Calculated properties

## ZnInGa3ON4 in R3m
r2SCAN+rVV10 results
density: 6.27 g/cm³
energy above competing phases: 66 meV/atom
cohesive energy: 4.27 eV/atom

## orthorhombic Cu7 Na9 O8 in Amm2, temperature: 300
r2SCAN+U results
lattice thermal conductivity in its best direction at 300 K by the Boltzmann equation in r2SCAN+U: 2.98 W/(m K)
mean lattice thermal conductivity with one isotope of each element at 300 K by the Boltzmann equation in r2SCAN+U: 2.28 W/(m K)
share of the heat-carrying phonons' scattering that is by four-phonon collisions at 300 K by the Boltzmann equation in r2SCAN+U: 13.6 %
free path beyond which half of the heat is carried at 300 K by the Boltzmann equation in r2SCAN+U: 22.1 nm
lattice thermal conductivity along a at 300 K by the Boltzmann equation in r2SCAN+U: 2.98 W/(m K)
lattice thermal conductivity along b at 300 K by the Boltzmann equation in r2SCAN+U: 1.64 W/(m K)

## rhombohedral S1 Se1 Ti1 in R3m, temperature: 300
Boltzmann equation in r2SCAN+rVV10 results
mean lattice thermal conductivity in r2SCAN with dispersion forces at 300 K: 3.89 W/(m K)
lattice thermal conductivity in its worst direction at 300 K by the Boltzmann equation in r2SCAN: 3.64 W/(m K)
ratio of the best direction's lattice thermal conductivity to the worst's at 300 K by the Boltzmann equation in r2SCAN: 1.10
mean width of the phonons, as a share of their frequency, at 300 K by the Boltzmann equation in r2SCAN: 3.30 %
share of the lattice thermal conductivity that is tunnelling between modes at 300 K by the Boltzmann equation in r2SCAN: 6.00 %
measured: S1 Se1 Ti1 (alloy, P-3m1): thermal conductivity 0.96 W/(m K) (300 K, less the electrons' part)

## orthorhombic potassium niobium oxide in Amm2
r2SCAN, at 0 K, by one route results
spontaneous polarisation: 47.3 μC/cm²
measured: spontaneous polarisation 37 μC/cm²

## orthorhombic Bi2 S1 Se2 in Pnma, gap: HSE06
r2SCAN with the gap of HSE06, with independent particles results
thickness for an optical density of 3 at 193 nm: 59 nm
film's refractive index n at 193 nm: 0.93
film's extinction coefficient k at 193 nm: 1.93

## NbSbO5 in Cc, temperature: 300, mass of: Sb, mass: 92.9
Boltzmann equation in PET-MAD, on a structure that the potential relaxed and DFT didn't, with Sb's mass set to 92.9 results
share of the lattice thermal conductivity that is tunnelling between modes at 300 K by the Boltzmann equation in a learned potential, with one element's mass changed: 3.00 %
share of the heat-carrying phonons' scattering that is by four-phonon collisions at 300 K by the Boltzmann equation in a learned potential, with one element's mass changed: 3.0 %
free path beyond which half of the heat is carried at 300 K by the Boltzmann equation in a learned potential, with one element's mass changed: 55.6 nm
lattice thermal conductivity along a at 300 K by the Boltzmann equation in a learned potential, with one element's mass changed: 9.68 W/(m K)
lattice thermal conductivity along b at 300 K by the Boltzmann equation in a learned potential, with one element's mass changed: 12.53 W/(m K)
lattice thermal conductivity along c at 300 K by the Boltzmann equation in a learned potential, with one element's mass changed: 14.97 W/(m K)

## Gd3ScO6 in Cmc21
DFT-r2SCAN results
bulk modulus: 141 GPa

## rock-salt YN in Fm-3m
DFT-r2SCAN results
density: 5.83 g/cm³
energy above competing phases: -334 meV/atom
cohesive energy: 6.41 eV/atom
measured: density 5.89 g/cm³ (X-ray density), cohesive energy 6.203 eV per atom (heats of formation)

## orthorhombic Ag1 As1 H2 In1 P1 Sr2 in Pmna
DFT-HSE06 results
frequency of the strongest infrared line in HSE06: 839 cm⁻¹
strength of the strongest infrared line in HSE06: 5159 km/mol per formula unit
strength per volume of all the infrared lines in HSE06: 79.24 km/mol per Å³
share of the strongest infrared line in the strength of all, in HSE06: 40 %
highest vibration at Γ, without the longitudinal shift, in HSE06: 943 cm⁻¹

## orthorhombic yttrium sesquitelluride in Cmcm
optB86b-vdW results
formation energy: -1.42 eV/atom

## rhombohedral C1 N1 Th2 in R-3m
anisotropic Eliashberg theory in PBEsol results
superconducting temperature by anisotropic Eliashberg theory: 2.0 K

## orthorhombic Cu1 Li2 S2 Se2 V1 in Pmn21
DFT-r2SCAN results
bulk modulus: 42 GPa

## tetragonal La3 Pd4 Y5 in P4/mmm
DFT-r2SCAN results
shear modulus: 28 GPa
Young's modulus: 71 GPa

## tetragonal B2 Be1 Bi2 O7 in P-421m
r2SCAN+rVV10 results
density: 7.46 g/cm³
energy above competing phases: 24 meV/atom
cohesive energy: 5.64 eV/atom

## PtIr2OsP4Te4 in P1, temperature: 300
DFT-r2SCAN results
lattice thermal conductivity in its best direction at 300 K by the Boltzmann equation in r2SCAN: 24.87 W/(m K)
mean lattice thermal conductivity with one isotope of each element at 300 K by the Boltzmann equation in r2SCAN: 24.85 W/(m K)
share of the heat-carrying phonons' scattering that is by four-phonon collisions at 300 K by the Boltzmann equation in r2SCAN: 4.6 %
free path beyond which half of the heat is carried at 300 K by the Boltzmann equation in r2SCAN: 109.0 nm
lattice thermal conductivity along a at 300 K by the Boltzmann equation in r2SCAN: 24.12 W/(m K)
lattice thermal conductivity along b at 300 K by the Boltzmann equation in r2SCAN: 21.00 W/(m K)

## tetragonal Nb5 Pb1 Zr2 in P4/mmm
DFT-r2SCAN results
formation energy: -0.04 eV/atom

## alpha-stannous oxide in P4/nmm
r2SCAN+U results
magnetic moment: 0.00 μB/atom

## rhombohedral B6 V1 W2 in R-3m
r2SCAN+rVV10 results
formation energy: -0.50 eV/atom

## PtAuInBi in P21/m
DFT-r2SCAN results
magnetic moment: 0.00 μB/atom

## triclinic Cd5 Mg3 Sb8 in P1
r2SCAN+rVV10 results
bulk modulus: 47 GPa

## orthorhombic germanium monotelluride, carriers: electrons
HSE06 with spin-orbit coupling where it matters, at 300 K results
density-of-states mass of the electrons in HSE06: 0.53 mₑ

## orthorhombic C4 Na1 in Pmma
r2SCAN+rVV10 results
magnetic moment: 0.00 μB/atom

## rhombohedral I1 In1 Pb1 Te1 in R3m, temperature: 300
r2SCAN+rVV10 results
lattice thermal conductivity in its best direction at 300 K by the Boltzmann equation in r2SCAN: 0.92 W/(m K)
mean lattice thermal conductivity with one isotope of each element at 300 K by the Boltzmann equation in r2SCAN: 0.89 W/(m K)
share of the heat-carrying phonons' scattering that is by four-phonon collisions at 300 K by the Boltzmann equation in r2SCAN: 15.0 %
free path beyond which half of the heat is carried at 300 K by the Boltzmann equation in r2SCAN: 9.6 nm
lattice thermal conductivity along a at 300 K by the Boltzmann equation in r2SCAN: 0.92 W/(m K)
lattice thermal conductivity along b at 300 K by the Boltzmann equation in r2SCAN: 0.92 W/(m K)

## rhombohedral Ca2 N2 Y1 in R-3m, (0001) slab
DFT-r2SCAN results
surface energy: 0.54 J/m2

## monoclinic Cu11 Ge1 S15 Zn3 in Cm
DFT-r2SCAN results
formation energy: -0.45 eV/atom

## CsRu(CN)3 in Fm-3m, (100) surface
r2SCAN+rVV10 results
remark: may be polar
surface energy: 0.69 J/m2

## AlSF in I-4m2
DFT-r2SCAN results
magnetic moment: 0.00 μB/atom

## MnCu in P4/nmm
DFT-r2SCAN results
volume: 12.9 Å³/atom

## rhombohedral Cu1 Li1 Te1 in R-3m
r2SCAN+D4 results
magnetic moment: 0.00 μB/atom

## BiSiSe2 in R-3m, (10-14) surface
r2SCAN+rVV10 results
remark: perhaps lowered by a distortion
surface energy: 0.29 J/m2

## cubic Ga1 Li2 Pd1 in F-43m
DFT-r2SCAN results
resistivity at 300 K of a square wire 8 nm wide in r2SCAN: 20.2 μΩ cm

## monoclinic Hg1 Sb8 Zn3 in P21, temperature: 600, bands: hse06, carriers: holes, doping: 19
r2SCAN's bands fitted to HSE06's (with spin-orbit coupling) results
band gap of the bands used, in HSE06 with spin-orbit coupling: 0.93 eV